{"formula": "lime (CaO)", "case": "(001) in-plane biaxial strain of +3%, no out-of-plane cell relaxation", "xc": "PET-MAD-S 1.6 (machine-learned potential)", "strain energy per atom [meV per atom]": 18.59, "mean in-plane stress (negative in compression) [GPa]": 6.603}
{"formula": "rock-salt ScN", "sg": "Fm-3m", "xc": "DFT (r2SCAN)", "V/N [Å³/atom]": 11.5, "experimental value": "volume 10.94 Å³/atom (diffraction)"}
{"formula": "Sn2SbVO6", "sg": "Pmm2", "xc": "DFT (r2SCAN)", "calculated band-gap energy [eV]": 0.00}
{"formula": "ordered Zr0.5Ti0.5O2", "sg": "Cmmm", "case": "(100) in-plane biaxial strain of +1.6%", "xc": "DFT (PBEsol)", "longest center-to-vertex distance in the Ti coordination polyhedron [Å]": 2.023, "relative change in the (100) interplanar spacing [%]": -0.764}